Na2TaNbO6 (space group R3) was studied in PBE, where its C$_{33}$ equals 193.9 GPa and its C$_{44}$ equals 44.91 GPa.
Ge3 Ni1 Pt2 Ti3 (space group I$\bar{4}$m2) (+2.4% biaxial strain in the (001) plane) was studied in PBE, where its strain energy E$_s$ equals 10.07 meV atom⁻¹ and its average of the two in-plane principal stresses (tension taken as positive) equals 4.231 GPa.
Within rVV10, B2 N1 P1 (space group P3m1) is found to have a calculated band gap E$_g$ of 0.8 eV.
Within PBE+U, cubic SrTiO$_3$ (-1.2% uniaxial strain along [111]) is found to have a strain energy E$_s$ of 1.564 meV atom⁻¹ and a uniaxial stress σ (positive in tension) of -3.288 GPa.
Within revPBE, Mo1 W1 (space group Cmmm) is found to have a mean atomic volume of 16 Å³/atom.
rock-salt TiN (space group Fm-3m) (-0.8% uniaxial strain along [001]) was studied in GFN1-xTB (tight binding), where its mean atomic volume equals 9 Å³/atom. Experimentally, unstrained TiN (Fm-3m) has a volume of 9.51 Å³/atom (diffraction).
Within WC, KMnH3 (space group Pm-3m) (spins ferromagnetic) is found to have a magnetization M of 0.9 μ_B/atom.
Within PBEsol, zinc-blende CdSe (space group F-43m) is found to have a mean atomic volume of 28 Å³/atom. Measurements on CdSe (P63mc) find a volume of 28.05 Å³/atom (diffraction).
Al3 O6 Sc1 (space group R3) was studied in MACE-MPA-0 (machine-learned potential), where its Hill shear modulus equals 112.4 GPa, its Hill Young's modulus E$_H$ equals 285.0 GPa, its C$_{11}$ equals 392.9 GPa, its C$_{12}$ equals 158.7 GPa, its C$_{13}$ equals 107.2 GPa and its C$_{33}$ equals 325.2 GPa.
Within PBE, Ag1 F6 Si1 (space group P$\bar{1}$) is found to have a crystallographic density D$_x$ of 3.857 g/cc, an average nearest-neighbor distance of 1.774 angstrom, a lattice parameter a of 4.962 angstrom, a b-axis lattice constant of 5.232 angstrom, a length of lattice vector c of 5.335 angstrom and an average Si-site bond length (6 nearest neighbors) of 1.727 angstrom.
Within MACE-MPA-0 (machine-learned potential), K2WF4Cl2 (space group P4/mmm) is found to have a C$_{11}$ of 81.53 GPa, a C$_{12}$ of 9.23 GPa, a C$_{13}$ of 11.22 GPa, a C$_{33}$ of 58.58 GPa and a C$_{44}$ of 3.27 GPa.
Within PBEsol, TaWN2 (space group Pmm2) is found to have a mean atomic volume of 10 Å³/atom.
Al1 O4 P1 (space group P3$_1$21) (at 15 GPa) was studied in PBEsol, where its lattice parameter a equals 4.448 angstrom, its length of lattice vector c equals 10.49 angstrom, its crystallographic density D$_x$ equals 3.382 g/cc and its average nearest-neighbor distance equals 1.562 angstrom. When Al1 O4 P1 (berlinite (α-quartz type), P3121) at ambient pressure is measured, the density is 2.618 g/cm³ (298 K, X-ray diffraction).
Within r2SCAN, Ge1 Si1 (space group Imm2) (+1% biaxial strain in the (010) plane) is found to have a hole effective mass (harmonic mean over directions) of 0.154 mₑ.
O3-NaCrO$_2$ (space group R$\bar{3}$m) (on the lattice of NaMoO2) was studied in r2SCAN (remark: doubtful), where its maximum local spin moment equals 2.426 Bohr magnetons.
L10 MnGa was studied in PBEsol, where its average DOS within approximately ±0.2 eV of the Fermi level equals 0.462 states/eV per atom, its mean Fermi speed equals 5.262 10⁵ m/s, its degree of spin polarisation around E$_F$ equals -26.44 % and its maximum local spin moment equals 2.376 Bohr magnetons.
Within PBE, CuPt-ordered Ga$_2$PAs (space group R3m) is found to have an E − E(P$\bar{4}$m2 ordering) of 1.880 meV atom⁻¹.
GaAlAsSb (space group P3m1) was studied in PET-OMAD-S (machine-learned potential), where its Hill shear modulus equals 28.57 GPa, its Hill Young's modulus E$_H$ equals 72.91 GPa, its C$_{11}$ equals 91.71 GPa, its C$_{12}$ equals 36.94 GPa, its C$_{13}$ equals 28.55 GPa and its C$_{33}$ equals 118.1 GPa.
Pd5Pb3 (space group Pbam) was studied in PET-OMat-S (machine-learned potential), where its bulk modulus K equals 73 GPa.
Within HSE06@PBE, Al1 Li1 O2 (space group P3m1) is found to have a calculated band gap E$_g$ of 3.7 eV.
Zn6S3SeTe2 (space group P3m1) was studied in PET-OMAD-S (machine-learned potential) (remark: without LO-TO splitting), where its highest-frequency Γ mode without LO–TO splitting equals 320 cm^-1.
Within optB86b-vdW, monoclinic HfO2 (space group P21/c) is found to have a conduction-band effective mass of 1.44 mₑ.
Ag1 In1 Mn2 Te4 (space group I$\bar{4}$2m) was studied in rSCAN, where its maximum local spin moment equals 4.292 Bohr magnetons.
cubic BaTiO$_3$ was studied in HSE03, where its calculated band gap E$_g$ equals 2.9 eV. When BaTiO3 (Pm-3m) is measured, the band gap is 3.41 eV (thermal gap from high-temperature equilibrium conductivity (above 600 C), conductivity minimum vs PO2).
Within revTPSS, Ge2 Ti1 Zr1 (space group R$\bar{3}$m) (+1.6% uniaxial strain along [0001]) is found to have an average DOS within approximately ±0.2 eV of the Fermi level of 0.281 states/eV per atom and a mean Fermi speed of 3.860 10⁵ m/s.
L12 Fe$_3$Pt (+2% biaxial strain in the (001) plane, other dimensions held) was studied in PBE (remark: without LO-TO splitting), where its highest-frequency Γ mode without LO–TO splitting equals 250 cm^-1.
Ba2ZrTiO6 (space group P4mm) (-3.6% biaxial strain in the (001) plane) was studied in PBE, where its conduction-band effective mass equals 0.72 mₑ.
Within GFN1-xTB (tight binding), a sheet of W3MoS7Te (+1.2% biaxial strain in its plane) is found to have a conduction-band effective mass of 0.50 mₑ.
V3TaNb2C6 (space group P-6) was studied in LDA, where its average DOS within approximately ±0.4 eV of the Fermi level equals 0.518 states/eV per atom.
Al1 N4 Sc1 Y2 (space group R3m) (R3m order with 10% unlike pairs) was studied in PBEsol, where its crystallographic density D$_x$ equals 5.276 g/cc, its average nearest-neighbor distance equals 2.274 angstrom, its lattice parameter a equals 3.244 angstrom and its length of lattice vector c equals 63.34 angstrom.
Within r2SCAN, CsCl-type ZnY is found to have an average DOS within approximately ±0.2 eV of the Fermi level of 0.893 states/eV per atom and a mean Fermi speed of 3.925 10⁵ m/s.
Within vdW-DF, O6 Pb1 Sn2 Sr1 (space group Amm2) is found to have a calculated band gap E$_g$ of 0.2 eV.